[DFT (PBE)] orthorhombic tridymite (SiO₂) (No. 20), +0.8% axial strain in the [100] direction: unit-cell edge length a = 5.083 angstrom, lattice parameter b = 8.900 angstrom, unit-cell parameter c = 8.410 angstrom, density ρ = 2.098 g/cm3, mean distance to the closest neighbouring atom = 1.620 angstrom, d_min(O–first shell) = 1.616 angstrom [experiment: SiO2 (C2221): a = 5.034, b = 8.755, c = 8.212 Å (diffraction, on the paper's own axes); unstrained SiO2 (α-tridymite, C2221): density 2.26 g/cm³ (natural mineral)]
[DFT (PBEsol)] Ti₈C₅ (titanium carbide) (No. 166), ε_biax = +1% in the (112̄0) plane: unit-cell edge length a = 6.113 angstrom, unit-cell parameter c = 14.88 angstrom, density ρ = 4.618 g/cm3, mean distance to the closest neighbouring atom = 2.100 angstrom, d_min(C–first shell) = 2.088 angstrom, maximum distance from C to its first-shell neighbors = 2.170 angstrom [experiment: unstrained Ti8C5 (trigonal ordered, R-3m): a = 6.115, c = 14.9 Å]
[DFT (PBEsol)] CoFe3 (P4/mmm), +0.75% biaxial strain in the (001) plane: unit-cell edge length a = 2.817 angstrom, unit-cell parameter c = 5.575 angstrom, density ρ = 8.497 g/cm3, mean distance to the closest neighbouring atom = 2.430 angstrom, d_min(Co–first shell) = 2.428 angstrom, maximum distance from Co to its first-shell neighbors = 2.428 angstrom
[DFT (PBE)] InGa₂AlO₆ (indium gallium aluminum oxide) (No. 8), ε_biax = -1.6% in the (001) plane: unit-cell edge length a = 12.32 angstrom, lattice parameter b = 3.080 angstrom, unit-cell parameter c = 6.170 angstrom, density ρ = 5.522 g/cm3, mean distance to the closest neighbouring atom = 1.893 angstrom, d_min(Al–first shell) = 1.823 angstrom
[DFT (PBE)] GaAlN₂ (gallium aluminum nitride) (No. 156): unit-cell edge length a = 3.173 angstrom, unit-cell parameter c = 10.28 angstrom, density ρ = 4.622 g/cm3, mean distance to the closest neighbouring atom = 1.925 angstrom
[DFT-LDA] SnPb₃ intermetallic (No. 156), external pressure of 0.5 GPa: unit-cell edge length a = 4.702 angstrom, unit-cell parameter c = 7.775 angstrom, density ρ = 8.259 g/cm3, mean distance to the closest neighbouring atom = 2.878 angstrom, d_min(Pb–first shell) = 2.868 angstrom, maximum distance from Pb to its first-shell neighbors = 2.935 angstrom
[DFT (PBE)] Tl2In2IClBr2 (P4mm), -1.2% uniaxial strain along [110]: unit-cell edge length a = 5.744 angstrom, unit-cell parameter c = 8.515 angstrom, density ρ = 5.677 g/cm3, mean distance to the closest neighbouring atom = 3.264 angstrom, d_min(Br–first shell) = 3.226 angstrom, maximum distance from Br to its first-shell neighbors = 4.361 angstrom
[DFT (r2SCAN)] CaGa₂PbO₆ (calcium gallium lead oxide) (No. 148), external pressure of 3 GPa: unit-cell edge length a = 5.284 angstrom, unit-cell parameter c = 16.45 angstrom, density ρ = 6.045 g/cm3, mean distance to the closest neighbouring atom = 2.001 angstrom
[DFT (PBE)] Pr₂Cr₃CoGe₄ (praseodymium chromium cobalt germanide) (No. 115): unit-cell edge length a = 4.094 angstrom, unit-cell parameter c = 10.90 angstrom
[DFT (PBE)] FeCoPdNi intermetallic (No. 47): unit-cell edge length a = 3.621 angstrom, lattice parameter b = 3.635 angstrom, unit-cell parameter c = 3.754 angstrom, density ρ = 9.403 g/cm3, mean distance to the closest neighbouring atom = 2.566 angstrom
[DFT (PBE)] Cd₂SeTe (No. 160), ε_biax = +2.4% in the (0001) plane: unit-cell edge length a = 4.642 angstrom, unit-cell parameter c = 21.79 angstrom, density ρ = 5.285 g/cm3, mean distance to the closest neighbouring atom = 2.750 angstrom, d_min(Cd–first shell) = 2.684 angstrom, maximum distance from Cd to its first-shell neighbors = 2.864 angstrom
[DFT (PBEsol)] B31 NiSi: unit-cell edge length a = 5.090 angstrom, lattice parameter b = 3.378 angstrom, unit-cell parameter c = 5.519 angstrom, density ρ = 6.074 g/cm3, mean distance to the closest neighbouring atom = 2.267 angstrom, d_min(Si–first shell) = 2.267 angstrom [experiment: a = 5.178, b = 3.331 Å (orthorhombic Pnma, Pnma setting, powder XRD, on the paper's own axes), density 5.86 g/cm³ (B31 (MnP type))]
[DFT (PBEsol)] CdSnSb₂ (cadmium tin antimonide) (No. 160), ε_biax = -3% in the (0001) plane: unit-cell edge length a = 4.484 angstrom, unit-cell parameter c = 22.89 angstrom, density ρ = 5.934 g/cm3, mean distance to the closest neighbouring atom = 2.756 angstrom, d_min(Sb–first shell) = 2.698 angstrom, maximum distance from Sb to its first-shell neighbors = 2.871 angstrom
[DFT (r2SCAN)] WMoPt₂ intermetallic (No. 25): unit-cell edge length a = 2.734 angstrom, lattice parameter b = 4.480 angstrom, unit-cell parameter c = 4.960 angstrom, density ρ = 18.32 g/cm3, mean distance to the closest neighbouring atom = 2.734 angstrom
[DFT (PBE)] α-NaOH: unit-cell edge length a = 3.436 angstrom, lattice parameter b = 11.47 angstrom, unit-cell parameter c = 3.421 angstrom, density ρ = 1.971 g/cm3, mean distance to the closest neighbouring atom = 1.426 angstrom, d_min(Na–first shell) = 2.331 angstrom [experiment: a = 3.404 Å (alpha, orthorhombic, 300 K, Cmcm setting, synchrotron powder X-ray diffraction, on the paper's own axes), density 2.03 g/cm³]
[DFT (PBE)] SnSi₃CGe₃ (No. 8), -1.5% axial strain in the [010] direction: unit-cell edge length a = 12.75 angstrom, lattice parameter b = 3.732 angstrom, unit-cell parameter c = 6.834 angstrom, density ρ = 4.487 g/cm3, mean distance to the closest neighbouring atom = 2.214 angstrom, d_min(Sn–first shell) = 2.265 angstrom
[DFT-LDA] BaSrZr₂O₆ (barium strontium zirconium oxide) (No. 123), ε_biax = -3% in the (001) plane: unit-cell edge length a = 3.988 angstrom, unit-cell parameter c = 8.348 angstrom, density ρ = 6.295 g/cm3, mean distance to the closest neighbouring atom = 2.178 angstrom, d_min(Zr–first shell) = 1.994 angstrom, maximum distance from Zr to its first-shell neighbors = 2.118 angstrom
[r²SCAN+D3(BJ)] WMoS₄ (tungsten molybdenum sulfide) (No. 8): unit-cell edge length a = 15.35 angstrom, lattice parameter b = 3.171 angstrom, unit-cell parameter c = 10.99 angstrom, density ρ = 6.314 g/cm3, mean distance to the closest neighbouring atom = 2.400 angstrom, β (conventional cell) = 126.6 °
[DFT (PBEsol)] Si₂GeO₆ (No. 21): unit-cell edge length a = 5.143 angstrom, lattice parameter b = 9.047 angstrom, unit-cell parameter c = 5.670 angstrom, density ρ = 2.830 g/cm3, mean distance to the closest neighbouring atom = 1.630 angstrom, d_min(O–first shell) = 1.615 angstrom
[DFT (PBEsol)] SiGe (No. 160): unit-cell edge length a = 3.921 angstrom, unit-cell parameter c = 38.41 angstrom, density ρ = 3.925 g/cm3, mean distance to the closest neighbouring atom = 2.388 angstrom
[PBE+U] LiAgMnF₄ (lithium silver manganese fluoride) (No. 91): unit-cell edge length a = 6.539 angstrom, unit-cell parameter c = 8.971 angstrom
[DFT (PBE)] Cu₃VO₄ (copper vanadium oxide) (No. 121), external pressure of 4 GPa: unit-cell edge length a = 4.546 angstrom, unit-cell parameter c = 8.946 angstrom, density ρ = 5.489 g/cm3, mean distance to the closest neighbouring atom = 1.868 angstrom, d_min(O–first shell) = 1.772 angstrom, maximum distance from O to its first-shell neighbors = 1.772 angstrom
[DFT (PBEsol)] Si₃CGe₂ (No. 156), external pressure of 4 GPa: unit-cell edge length a = 3.586 angstrom, unit-cell parameter c = 9.040 angstrom, density ρ = 3.985 g/cm3, mean distance to the closest neighbouring atom = 2.129 angstrom, d_min(Ge–first shell) = 2.285 angstrom, maximum distance from Ge to its first-shell neighbors = 2.357 angstrom
[DFT (PBEsol)] Sr₂TiNbO₆ (strontium titanium niobium oxide) (No. 123), ε_biax = -1.6% in the (110) plane: unit-cell edge length a = 3.956 angstrom, unit-cell parameter c = 7.789 angstrom, density ρ = 5.613 g/cm3, mean distance to the closest neighbouring atom = 2.106 angstrom, d_min(Ti–first shell) = 1.930 angstrom, maximum distance from Ti to its first-shell neighbors = 1.978 angstrom